Task: estimate the HSE12s result for cubic perovskite strontium ferrate(IV) in Pm-3m, no. 221 (uud spin arrangement).
Answer: calculated band gap 0.00 eV
Measurements on SrFeO3 (Pm-3m) find a band gap of 0.0 eV (film, ellipsometry).

Q: What does GLLB-SC give for hexagonal SnCdSeTe in P6_3mc, no. 186?
A: The calculated band gap is 0.79 eV.

Q: What does WC give for Nb3TiN3 in Immm?
A: The calculated band gap is 0.00 eV.

Task: estimate the TASK result for monoclinic C8H32B6CrO2 in P2_1/c, no. 14 (remark: not the ground state; doubtful: the run may have ended in a false, metastable or unconverged electronic or spin state).
Answer: calculated band gap 1.40 eV

Q: What does GW (G0W0@r2SCAN) give for monoclinic PdLa4O7 in C2/m, no. 12?
A: The calculated band gap is 2.09 eV.

Q: What does SCAN give for HgSnSeTe in P3m1?
A: The calculated band gap is 0.00 eV.

Q: What does r2SCAN+SOC give for hexagonal PbAu in P6_3/mmc, no. 194 (same cell size and shape as AuSn)?
A: The calculated band gap is 0.00 eV.

Task: estimate the BEEF-vdW result for Hf2ZrSe4Te2 in Cm (at 4 GPa).
Answer: calculated band gap 0.00 eV

Task: estimate the HSE06@PBE result for MgZnO2 in Pmmn.
Answer: calculated band gap 4.25 eV
Experiment gives Mg0.5Zn0.5O (alloy) a band gap of 4.5 eV (film).

Q: What does HSE give for Ta4Pd in I4/m (at 10 GPa)?
A: The calculated band gap is 0.00 eV.

Q: What does AM05 give for monoclinic cesium bismuth telluride (CsBi4Te6) in C2/m, no. 12?
A: The calculated band gap is 0.41 eV.
Measurements on it find a band gap of 0.1 eV (approximate value).

Q: What does HSE give for monoclinic ZnAg2SiS2Te2 in Pm, no. 6?
A: The calculated band gap is 0.73 eV.

Task: estimate the r²SCAN result for monoclinic ZnSnSeTe in Cc, no. 9 (remark: doubtful: it relaxed to a cell whose proportions differ from the given one's by over 8%).
Answer: calculated band gap 1.07 eV

Q: What does GGA-PBEsol give for Ni3Sn4 in C2/m?
A: The calculated band gap is 0.00 eV.
In the lab, it shows a band gap of 0 eV (metallic, no gap).

Q: What does evGW0@r2SCAN give for YIn5AlN7 in R3m (+1% biaxial strain in the (0001) plane)?
A: The calculated band gap is 1.23 eV.

Q: What does HSE give for rhombohedral Ca4N2HCl in R-3m, no. 166?
A: The calculated band gap is 3.23 eV.

Q: What does GW (G0W0@HSE06) give for tetragonal calcium titanium oxide in I4/mcm, no. 140 (uniaxial [110] strain of -0.75%)?
A: The calculated band gap is 4.40 eV.
When unstrained CaTiO3 (perovskite, Pnma) is measured, the band gap is 3.56 eV.

Task: estimate the HSE result for rhombohedral ordered Cd0.75Zn0.25S in R-3m, no. 166 (under 8 GPa).
Answer: calculated band gap 1.08 eV

Task: estimate the B1WC result for tetragonal In2Sc2Al3N7 in I4/mmm, no. 139.
Answer: calculated band gap 1.68 eV

Task: estimate the r2SCAN+D4 result for triclinic C8H6F4 in P-1, no. 2.
Answer: calculated band gap 3.80 eV

Task: estimate the B3PW91 result for A-type Y2O3 in P-3m1 (-3% uniaxial strain along [11-20]).
Answer: calculated band gap 6.10 eV
Measurements on unstrained Y2O3 (Ia-3) find a band gap of 5.6 eV (approximate value).

Q: What does PBEsol+DMFT give for V2TiSi2C5 in P3m1 (+0.5% biaxial strain in the (0001) plane)?
A: The calculated band gap is 0.00 eV.

Task: estimate the GGA-PBEsol result for monoclinic Hg3Cd2Se2TeS2 in Pm, no. 6 (under 1.5 GPa).
Answer: calculated band gap 0.00 eV

Task: estimate the HSE result for tetragonal TaPb2ScO6 in P4/mmm, no. 123 (under 16 GPa).
Answer: calculated band gap 2.95 eV